Computed values

HSE06@PBE predicts that wurtzite MgTe (-1.5% (10-10) biaxial strain) has a calculated direct band gap of 3.148 eV. Experiment gives unstrained MgTe (β, wurtzite, P63mc) a band gap of 3.49 eV (direct). DFT-PBEsol gives monoclinic Ni2PtZrSi4 (Pm) a unit-cell parameter a of 5.020 Å, a lattice parameter b of 3.537 Å, a lattice constant c of 6.324 Å, a ρ_calc of 7.652 g/cc, an average nearest-neighbor distance ⟨dNN⟩ of 2.350 Å and a conventional unit cell angle β of 94.16 °. DFT-PBEsol gives trigonal Al3AsP2 (P3m1) an elastic modulus C13 of 43.67 GPa, an elastic modulus C33 of 157.6 GPa, an elastic modulus C44 of 38.37 GPa, a Poisson's ratio νH in the Hill approximation of 0.273, an empirical-model Hv of 6.589 GPa and a speed of sound (longitudinal, polycrystalline) of 7.024 km/s. DFT-PBE predicts that In4PAs3 (Pmm2) (remark: without LO-TO splitting) has a highest phonon wavenumber at q = 0 (without LO–TO splitting) of 288 cm^-1. DFT (LDA) predicts that cubic RuMo7 (Im-3m) has a ΔEf of 0.1 eV/atom. PET-MAD-S 1.6 (machine-learned potential) gives tetragonal TlYTe2 (I4/mcm) (remark: without LO-TO splitting) a highest phonon wavenumber at q = 0 (without LO–TO splitting) of 191 cm^-1. PET-OMAD-S (machine-learned potential) predicts that monoclinic In2Ag2Sb (Cm) has a ΔEf of 0.1 eV/atom. MACE-MPA-0 (machine-learned potential) predicts that orthorhombic Cu3Ir (Cmmm) has an arithmetic mean of the Voigt and Reuss shear moduli of 60.08 GPa, a Young's modulus E in the Hill approximation of 162.1 GPa, a Poisson's ratio νH in the Hill approximation of 0.349, a speed of sound (longitudinal, polycrystalline) of 4.554 km/s, a transverse elastic wave velocity in the polycrystal of 2.193 km/s and a Debye temperature derived from elastic moduli of 314.4 K. DFT-PBE gives rhombohedral Nb4TiC2N3 (R-3m) (at p = 5 GPa) a unit-cell parameter a of 3.101 Å, a lattice constant c of 38.18 Å, a ρ_calc of 7.606 g/cc, an average nearest-neighbor distance ⟨dNN⟩ of 2.187 Å, a shortest N–neighbor distance in the first coordination shell of 2.194 Å and a d_max from N to its first coordination shell of 2.232 Å. DFT-PBE predicts that stishovite (SiO2) (under +1.2% shear between [001] and [100]) (remark: without LO-TO splitting) has a highest phonon wavenumber at q = 0 (without LO–TO splitting) of 905 cm^-1. In experiments on unstrained SiO2 (P42/mnm), the highest zone-centre phonon is 966.2 cm⁻¹ (Raman). WC predicts that AlGa4 (P4/nbm) (on the lattice of InGa4) has a density of states within about 0.2 eV of the Fermi energy of 0.412 states/eV per atom. optB88-vdW gives orthorhombic MoIrO5 (Pmma) a ΔEf of -1.6 eV/atom.